RuIn₃ in P4₂/mnm, under biaxial strain of +2.4% in the (110) plane by PBEsol → cell volume per atom 22.8 Å^3/atom
Ti₂GaN in R-3m, strained +1.5% in shear between [1-100] and [0001] by HSE06 → calculated VBM–CBM gap 0.00 eV
D03 Fe₃Ge, [111] axis strained uniaxially by +2.4% by PBEsol → net magnetic moment μ 1.29 μ_B/atom; vs expt.: unstrained Fe3Ge (Fm-3m): saturation moment per atom = 1.323 μB (saturation magnetisation)
Zn3Au4Sn in Im-3m by r2SCAN → average DOS within approximately ±0.2 eV of the Fermi level 0.272 states/eV per atom
In₂SnTe in I-42d by N12 → cell volume per atom 36.5 Å^3/atom
GaAlB₃N₅ in R3m, at p = 20 GPa by vdW-DF-C09 → calculated VBM–CBM gap 2.18 eV
NaAlSi in P-6m2 by r2SCAN → heat of formation -0.03 eV/atom
ordered LaNiAs₀.₅P₀.₅ in P-6m2 by PBEsol → frequency of the lowest Γ-point optical mode (negative values denote imaginary frequencies) 72.19 1/cm, phonon-limited basal-plane resistivity at room temperature 28.33 μΩ·cm, phonon resistivity ρph parallel to c at room temperature 106.8 μΩ·cm, electron-phonon coupling parameter 0.208, average distance an electron travels between collisions at room temperature 8.231 nm
ordered GeS₀.₅Te₀.₅ in Cm by LDA → cell volume per atom 22.3 Å^3/atom
C₅P₄ in R3c by HSE06+D3(BJ) → calculated minimum direct band gap 3.521 eV
Al4N2PAs in Pmm2 by PBEsol → cell volume per atom 15.1 Å^3/atom
PdAlSn in F-43m by HSE06 (remark: without LO-TO splitting) → highest phonon wavenumber at q = 0 (without LO–TO splitting) 208 1/cm
ScAlO₃ in P2₁/m by LDA (remark: doubtful) → reciprocal of the direction-averaged inverse hole effective mass 2.241 m₀
SnSi₂Ge₂O₉ in C2 by AM05 → calculated VBM–CBM gap 3.70 eV
ordered InSe₀.₂₅S₀.₇₅ in Cm by M06-SX → calculated VBM–CBM gap 1.66 eV
Nb₂Mn₃Sn in R-3m by mBEEF (remark: doubtful: it includes the strain energy of another functional's geometry) → heat of formation 0.09 eV/atom
NbOCl₂Br in C2/m by r2SCAN+D3(BJ) → calculated minimum direct band gap 2.491 eV
L12 Ni₃Al, under biaxial strain of +3.6% in the (110) plane by LDA (remark: without LO-TO splitting) → highest phonon wavenumber at q = 0 (without LO–TO splitting) 356 1/cm
CsCl-type RuAl by vdW-DF3-opt2 → average DOS within approximately ±0.2 eV of the Fermi level 0.797 states/eV per atom, average electron speed at the Fermi level 5.548 10⁵ m/s
YPdAu₄ in R3m by r2SCAN+SOC → cell volume per atom 18.8 Å^3/atom
HfPt₂ in I4/mmm by PBEsol → frequency of the lowest Γ-point optical mode (negative values denote imaginary frequencies) 89.97 1/cm
L12 Ag₃In, uniaxially strained by +1% along [111], zero transverse strain by r2SCAN → average nearest-neighbour interatomic distance 2.962 Å, distance from silver to the closest atom in its first coordination shell 2.962 Å, distance from Ag to its farthest first-shell neighbor 2.981 Å
ordered Sn₀.₂₅Si₀.₇₅ in Pmmn, under biaxial strain of -1.5% in the (010) plane by PBEsol → frequency of the lowest Γ-point optical mode (negative values denote imaginary frequencies) 67.09 1/cm
LaYSc2Au4Si4 in C2/m by r2SCAN → theoretical density 8.415 g/cm3, average nearest-neighbour interatomic distance 2.650 Å, lattice parameter a 16.98 Å, lattice constant b 4.261 Å, cell length c 7.364 Å, ∠(a, c) of the conventional cell 115.6 °
CsKMg2Sb2 in P4mm by HSE06 → cell volume per atom 35.1 Å^3/atom
LiYSe₂ in R-3m by WC → calculated VBM–CBM gap 1.35 eV
Ti₂PdNiZn₂In₂ in P-4m2 by r2SCAN+rVV10 → average DOS within approximately ±0.2 eV of the Fermi level 0.477 states/eV per atom
Sc2Ni4BCSi2 in Amm2 by HSE06 → cell volume per atom 11.5 Å^3/atom
PtS in P42/m, -0.75% biaxial strain in the (001) plane by SevenNet-l3i5 (machine-learned potential) → frequency of the lowest Γ-point optical mode (negative values denote imaginary frequencies) 67.76 1/cm
ScSBr in C2/m by BEEF-vdW → calculated minimum direct band gap 2.650 eV
LiScSn₂O₆ in R3, uniaxially strained by +2.4% along [0001], zero transverse strain by rigid-ion Morse (force field) (remark: without LO-TO splitting) → highest phonon wavenumber at q = 0 (without LO–TO splitting) 766 1/cm
SrPdZnAl₂ in I4mm by HSE06 → average DOS within approximately ±0.2 eV of the Fermi level 0.432 states/eV per atom, GH 30.68 GPa, isotropic Young's modulus in the Voigt–Reuss–Hill (VRH) scheme 79.34 GPa, single-crystal elastic constant C11 102.6 GPa, single-crystal elastic constant C12 32.43 GPa, single-crystal elastic constant C13 52.06 GPa